Computed values

Calculations on BiSbTe3 (#12) with rev-vdW-DF2 yield a formation energy of -0.12 eV/atom.

With DFT-r2SCAN, we obtain for CdI3 (#5) (+0.8% (100) biaxial strain) a lattice constant a of 13.12 Å, a lattice constant b of 6.986 Å, a lattice constant c of 9.388 Å, a density of 4.431 g/cm³, a mean distance to the nearest neighbour of 2.837 Å and a shortest distance from I to its first shell of neighbours of 2.819 Å.

With DFT-HSE06, we obtain for VIn3O7 (#160) (+2% (0001) biaxial strain) a calculated band gap of 4.16 eV.

Calculations on GaBr2I (#12) (P = 6 GPa) with DFT-r2SCAN (remark: doubtful) yield an electron effective mass of 1.03 m_e.

With DFT-PBEsol, we obtain for Sn2NiCoIn2 (#160) (+1.6% (11-20) biaxial strain) a density of states within about 0.2 eV of the Fermi level of 0.584 states/eV per atom, an energy relative to the unstrained cell of 4.622 meV/atom and a mean in-plane stress, positive in tension of 2.415 GPa.

With evGW0@r2SCAN, we obtain for ordered Zr0.5Ti0.5O2 (#113) (+2% uniaxial deformation along [001], cell otherwise fixed) a calculated smallest direct gap of 4.346 eV. Measurements on unstrained Zr0.5Ti0.5O2 (alloy, Pbcn) find a band gap of 3.65 eV (diffuse reflectance at room temperature).

Calculations on C4H6N4O3S2 (#2) (-1.5% (100) biaxial strain) with HSE06+D3(BJ) (remark: doubtful) yield an electron effective mass of 3.06 m_e.

With rev-vdW-DF2, we obtain for Hf4SnSe8Te2 (P3m1) a formation energy of -1.03 eV/atom.

With DFT-PBEsol, we obtain for Tl2WF6 (P-3m1) an elastic constant C33 of 30.91 GPa, an elastic constant C44 of 9.83 GPa, a Poisson's ratio (Hill average) of 0.422, a longitudinal speed of sound in a polycrystal of 2.082 km/s, a transverse speed of sound in a polycrystal of 0.765 km/s and an elastic Debye temperature of 101.4 K.

With DFT (LDA), we obtain for P4SO6 (P21/c) (at 3 GPa) an electron effective mass of 1.21 m_e.

With HISS, we obtain for ZrCrP (Pnma) a calculated band gap of 0.00 eV.

Calculations on ordered Hf0.2Ti0.8S2 (#164) (+3% (0001) biaxial strain) with rev-vdW-DF2 (remark: doubtful: the gap is so narrow that the bands may be crossed or inverted) yield a calculated smallest direct gap of 0.202 eV.

With DFT-r2SCAN, we obtain for Ga4V8BC3 (#160) (-1.6% (0001) biaxial strain) a volume of 11.6 Å³/atom.

Calculations on PdCoPt6Fe8 (#2) (P = 5 GPa) with DFT-r2SCAN yield a lattice constant a of 4.473 Å, a lattice constant b of 7.068 Å, a lattice constant c of 7.094 Å, a density of 13.88 g/cm³, a mean distance to the nearest neighbour of 2.505 Å and a shortest distance from Pt to its first shell of neighbours of 2.505 Å.

With r2SCAN+rVV10, we obtain for GaMnAu4 (#65) a density of states within about 0.2 eV of the Fermi level of 0.276 states/eV per atom, a spin polarisation near the Fermi level of -5.59 % and a largest spin moment on one atom of 4.195 μB.

Calculations on Pb6STe5 (#12) with GFN1-xTB (tight binding) yield a volume of 28.7 Å³/atom.

Calculations on KPrS2 (R-3m) (+0.8% biaxial strain in the (0001) plane) with vdW-DF2 yield a magnetic moment of 0.50 μB/atom.

Calculations on NiCoRh4Zr2 (#65) with DFT-r2SCAN yield a volume of 14.4 Å³/atom.

With PET-OMat-S+D3(BJ) (machine-learned potential), we obtain for Ga2CdGeAs4 (#121) a bulk modulus of 61 GPa.

With PET-OMat-S (machine-learned potential), we obtain for Pt5Nb3 (#123) a lowest optical phonon at the zone centre (negative if imaginary) of 44.20 cm⁻¹.

With MACE-MPA-0 (machine-learned potential), we obtain for CrNb5 (#123) (remark: without LO-TO splitting) a highest zone-center phonon of 227 cm-1.

Calculations on Co4Ir2MoNb (#38) with DFT-HSE06 (remark: doubtful) yield a formation energy of -0.23 eV/atom.

With HLE17, we obtain for NbHf2AlO8 (#119) an electron effective mass of 1.32 m_e.

With DFT-PBEsol, we obtain for CoCaSr2S6 (#14) (moments aligned ferromagnetically) a formation energy of -1.26 eV/atom.

With rVV10, we obtain for Si5H10N2Te2 (#15) (P = 6 GPa) an electron effective mass of 0.87 m_e.

With DFT-PBEsol, we obtain for IrBiS (P213) (-1.2% uniaxial strain along [001]) an electron effective mass of 0.38 m_e.

Calculations on PtTlF3 (#221) with DFT-PBEsol yield a volume of 16.1 Å³/atom.

Calculations on PdCo3Fe (#44) with SCAN+rVV10 yield a density of states within about 0.2 eV of the Fermi level of 0.699 states/eV per atom, a spin polarisation near the Fermi level of -61.31 % and a largest spin moment on one atom of 2.868 μB.

Calculations on ordered PbNb0.5Ta0.5O3 (#123) (P = 8 GPa) with MACE-MPA-0 (machine-learned potential) yield a volume of 13.3 Å³/atom.

Calculations on C7H9NO2S (P1) with r2SCAN+rVV10 yield a calculated band gap of 4.37 eV.

With DFT-r2SCAN, we obtain for In2Ga3As2Bi3 (Imm2) (+0.75% biaxial strain in the (001) plane) a lattice constant a of 4.437 Å, a lattice constant b of 4.448 Å, a lattice constant c of 31.15 Å, a density of 6.568 g/cm³, a mean distance to the nearest neighbour of 2.674 Å and a shortest distance from In to its first shell of neighbours of 2.677 Å.

Calculations on MgBi2O6 (P42/mnm) (+2% biaxial strain in the (001) plane, other dimensions held) with DFT-HSE06 yield an onset of strong absorption (10 per μm) of 2.764 eV, a reflectance at 589 nm of 17.58 %, a refractive index at 589 nm of 2.409, an extinction coefficient at 589 nm of 0.265, a refractive index at 193 nm of 1.763 and an extinction coefficient at 193 nm of 0.781.